compound, space group, expt., theory, result
ZrNbN2, Pmma, -, PET-OMat-S (machine-learned potential), energy of formation -1.4 eV/atom
zircon-type scandium phosphate, -, volume 10.50 Å³/atom (diffraction), PBE, volume 11 Å³/atom